Computed values

SnO (space group Pmn2₁), freestanding sheet, 4-layer stack / CHGNet 0.3.0+D3(BJ) (machine-learned potential) / cleaving energy 0.35 J m-2
rock-salt PbSe (space group Fm-3m), (110) surface, 6.6 Å film / PBE / WF 4.41 eV
Zr₂N (space group P4₂/mnm), (100) slab, film 5.4 angstroms in thickness / r²SCAN / WF 3.51 eV
W₂MoN₃ (space group P6̄m2), neutral B at an interstitial site (Bᵢ), 24-atom host supercell / LDA / electronic DOS in a window of about ±0.4 eV centered on the Fermi energy 0.378 states/eV per atom
Zn₂SSe (space group P3m1), (112̄0) slab, film 5.9 angstroms in thickness / PBE / EA 3.61 eV
Mg₂Cd₂SSeTe₂ (space group Pmm2) / WC / directionally averaged hole effective mass (harmonic mean) 0.297 m₀
TaNbC₂ (space group Pmma) / PBEsol / lattice parameter a 5.312 angstrom / b-axis length 3.085 angstrom / cell length c 5.347 angstrom
ScNbS₂Se₂ (space group P3m1), neutral vacancy on the Sc sublattice (VSc), vs. pure elements, 24 atoms/cell / PET-OMAD-S (machine-learned potential) (remark: doubtful: it includes the strain energy of another functional's geometry) / energy of formation 5.40 eV
InGa₃Te₄ (space group I422) / mBJ (remark: doubtful: the gap is so narrow that the bands may be crossed or inverted) / calculated bandgap 0.14 eV
SnSiGe₂ (space group P3m1) / PBE / lattice parameter a 4.179 angstrom / cell length c 20.52 angstrom
TiWCo6 (space group P4/mmm), Zr substituting for Ti, 1 in 4 / PBE / electronic DOS in a window of about ±0.4 eV centered on the Fermi energy 1.085 states/eV per atom
α-LiAlO2 (space group R-3m) / PBE / elastic constant C44 57.65 GPa
KMg3ZnAsO3 (space group Amm2) / LDA (remark: doubtful: it includes the strain energy of another functional's geometry) / mixing energy relative to KZn₄AsO₃ and KMg₄AsO₃ in the P6̄m2 structure -23.63 meV/atom
TiO2-II (space group Pbcn) / r²SCAN / lattice parameter a 4.549 angstrom / b-axis length 5.515 angstrom / cell length c 4.909 angstrom / volumetric mass density 4.307 g/cm3 / mean nearest-neighbor separation 1.881 angstrom / shortest nearest-neighbor distance 1.881 angstrom; vs lab value: a = 4.531, b = 5.501, c = 4.906 Å (powder, on the paper's own axes), density = 4.39 g/cm³ (srilankite)
Cu₃Sn (space group P6₃/mmc), (0001) slab, film 6.4 angstroms in thickness / r²SCAN / mean nearest-neighbor separation 2.620 angstrom / z_max − z_min of the slab's atomic positions 4.798 angstrom / shortest nearest-neighbor distance 2.573 angstrom
Li₂NbBiO₆ (space group R3̄), (112̄0) slab, film 5.2 angstroms in thickness / HSE06@PBE / valence band maximum below the vacuum level 7.98 eV